{"formula": "MoPtNi", "sg": "Imm2", "xc": "MACE-MPA-0 (machine-learned potential)", "softest optical mode frequency at q = 0 (negative if unstable) [cm-1]": 124.8}
{"formula": "ordered Hf0.5Ti0.5MoN2", "sg": "Pmm2", "xc": "revPBE", "density of states N(E) averaged over approximately EF ± 0.2 eV [states/eV per atom]": 0.279}
{"formula": "NaAgSe", "sg": "P4/nmm", "xc": "PET-MAD-S 1.6 (machine-learned potential)", "mean atomic volume [Å^3/atom]": 21.9}
{"formula": "hafnium nitride (HfN)", "sg": "P-6m2", "xc": "GGA-PBEsol", "mean atomic volume [Å^3/atom]": 11.8, "lab value": "HfN (Fm-3m): volume 11.53 Å³/atom (diffraction)"}
{"formula": "ordered W0.5Mo0.5SeTe", "case": "nanosheet", "xc": "HSE03", "remark": "doubtful", "E_vac − E_VBM [eV]": 4.95}
{"formula": "LaBi2O4Cl", "sg": "P4/mmm", "case": "applied [110]–[001] shear of +2.25%", "xc": "PBEsol+D3(BJ)", "CBM effective mass [m0]": 0.25}
{"formula": "AgO", "sg": "P42/mmc", "xc": "r²SCAN+rVV10", "density of states N(E) averaged over approximately EF ± 0.2 eV [states/eV per atom]": 0.415, "average vF [10⁵ m/s]": 3.773}
{"formula": "Ti3W2Al11", "sg": "P4mm", "xc": "PET-MAD-S 1.6 (machine-learned potential)", "elastic constant C44 [GPa]": 88.77, "isotropic Poisson ratio (VRH)": 0.290}